Simulation summary

Formula, Space group, System, Theory, Remark, Result, experiment
Heusler Fe2MnSi, -, -, rVV10, -, formation energy from the elements -0.30 eV per atom, -
inverse spinel MgIn2S4, Imma, -, HSE06+D3, "in the model cell's axes, which needn't be the real crystal's", elastic stiffness coefficient c11 139 GPa; elastic stiffness coefficient c12 43.3 GPa; elastic stiffness coefficient c13 71.7 GPa; elastic stiffness coefficient c33 104 GPa; elastic stiffness coefficient c44 43.4 GPa; elastic stiffness coefficient c66 16.0 GPa, -
Cr2GeC MAX phase, -, -, r2SCANh, -, bulk modulus B 156 GPa, bulk modulus = 182 GPa (MAX phase)
andradite (Ca3Fe2Si3O12), -, -, HSE06+D3, -, bulk modulus B 161 GPa, "bulk modulus = 157 GPa (andradite garnet, adiabatic)"
rhombohedral Bi2Te3, R-3m, -, revPBE+D3, -, formation energy from the elements -0.23 eV per atom, "formation enthalpy = -18.7 kcal/mol (rhombohedral, 298 K)"
NbS2Cl2, C2/m, -, HSEsol, -, calculated minimum vertical gap between the valence and conduction bands 2.52 eV, -
NbCo3, P63mc, -, r2SCANh, -, average volume per atom 12.8 Å3/atom, -
Cr2(SO4)3, R-3, -, HSEsol, in its own antiferromagnetic order, net magnetic moment μ 0.00 μB/atom, -
V2GeC, P63/mmc, -, revPBE, -, bulk modulus B 174 GPa, bulk modulus = 165 GPa (MAX phase)
NaCl, -, -, vdW-DF-cx, -, unit-cell parameter a 5.656 Å, a = 5.64 Å (cubic)
LuIr2, Fd-3m, -, "r2SCAN, corrected for spin-orbit coupling", -, formation energy from the elements -0.89 eV per atom, -
karrooite (MgTi2O5), Cmcm, -, LAK, -, elastic stiffness coefficient c33 266 GPa; elastic stiffness coefficient c44 80.1 GPa; elastic stiffness coefficient c66 57.1 GPa, -
portlandite Ca(OH)2, -, -, HSE06+D3, -, elastic stiffness coefficient c33 54.6 GPa; elastic stiffness coefficient c44 14.2 GPa; elastic stiffness coefficient c66 38.6 GPa, "C33 = 35.4 GPa (single crystal, Brillouin scattering), C44 = 12 GPa (single crystal, Brillouin scattering), C66 = 31.55 GPa (portlandite)"
CeRhIn5, P4/mmm, -, AM05, -, bulk modulus B 80 GPa, "bulk modulus = 82.5 GPa (tetragonal HoCoGa5 type, single crystal, 300 K, resonant ultrasound spectroscopy)"
HgIn2S4 thiospinel, -, r²SCAN-relaxed geometry, PBE0, -, calculated band-gap energy 2.04 eV, "band gap = 2.0 eV (spinel, 300 K, direct, optical)"
Lu5Sn3, P63/mcm, -, PBE0, -, average volume per atom 26.5 Å3/atom, -
SrFe12O19, P63/mmc, -, DFT (PBE), -, unit-cell parameter a 5.781 Å; lattice parameter c 22.830 Å, "a = 5.884, c = 23.05 Å (magnetoplumbite)"
YGa, Cmcm, -, rVV10, -, formation energy from the elements -0.62 eV per atom, "formation enthalpy = -140 kJ/mol, or -0.74 eV/atom (powder, high-temperature direct synthesis calorimetry)"
Tb3Fe5O12, Ia-3d, -, vdW-DF2, -, average volume per atom 12.7 Å3/atom, volume = 12.02 Å³/atom (diffraction)
LiBaB9O15, R-3c, -, revPBE, -, unit-cell parameter a 11.293 Å; lattice parameter c 17.364 Å, "a = 10.982, c = 17.067 Å (diffraction)"
ilmenite MgTiO3, -, -, DFT-LDA, -, bulk modulus B 187 GPa, "bulk modulus = 161 GPa (single crystal, high-pressure single-crystal X-ray diffraction)"
zinc-blende BeS, F-43m, -, BLYP, -, unit-cell parameter a 4.929 Å, "a = 4.865 Å (sphalerite, 298 K)"
calcite-type FeBO3, -, using the r2SCAN+U-optimized structure, mBJ, -, calculated band-gap energy 2.77 eV, -
β-NaFeO2, -, -, r2SCAN+rVV10, in its own antiferromagnetic order, net magnetic moment μ 0.00 μB/atom, "NaFeO2 (R-3m): saturation moment per atom = 1.25 μB (in a saturating field, pulsed-field magnetization to 25 T)"